We ran r²SCAN on Mg₂InNbO₆ [R3, rhombohedral] and found that its volume is 11.2 Å3/atom.
We ran r²SCAN on HfZr₃B₄ [Cm, monoclinic] and found that its volume is 13.4 Å3/atom.
When BaCaAuP [F-43m, cubic] is calculated with GGA-PBEsol, the lowest zone-center optical phonon frequency (negative if imaginary) is 72.35 cm⁻¹ and the Δn (ne − no) is 0.000.
We ran LDA on TiW₂RuN₂ [Imm2, orthorhombic] (remark: doubtful: it includes the strain energy of another functional's geometry) and found that its enthalpy of formation is -0.67 eV atom⁻¹.
We ran r²SCAN+rVV10 on TaCu [P4/mmm, tetragonal] and found that its volume is 14.7 Å3/atom.
When W₂AuPd₃ [Pmm2, orthorhombic] is calculated with EAM (force field), the volume is 16.5 Å3/atom.
Measurements on unstrained TiCo3 (Pm-3m) find a volume of 11.80 Å³/atom (diffraction). We ran GGA-PBEsol on L12 TiCo₃ [Pm-3m, cubic] (biaxially strained by +1.5% in the (001) plane) and found that its volume is 11.3 Å3/atom.
When KPbIrH₆ [P3m1, trigonal] is calculated with r²SCAN, the enthalpy of formation is -0.21 eV atom⁻¹.
When MgCu2In [Fm-3m] is calculated with PET-OMAD-S (machine-learned potential), the bulk modulus B0 is 88 GPa.
We ran GGA-PBEsol on SrMgZn [P4/nmm, tetragonal] and found that its lowest zone-center optical phonon frequency (negative if imaginary) is 80.03 cm⁻¹, its ρab (phonon-limited, 300 K) is 12.21 μΩ cm, its phonon-limited resistivity along the c axis at 300 K is 56.29 μΩ cm, its e-ph coupling constant is 0.322 and its electron MFP at 300 K is 8.966 nm.
We ran r²SCAN on BaSrCdAs₂ [Cmc2₁, orthorhombic] and found that its computed bandgap energy is 0.97 eV.
In the lab, Si0.4Ge0.6 (alloy, amorphous) shows an optical gap of 1.41 eV (film, hydrogenated alloy). We ran CAM-B3LYP on Ge₃Si₂ [R-3m, rhombohedral] (biaxially strained by +1.5% in the (0001) plane) and found that its computed bandgap energy is 3.42 eV.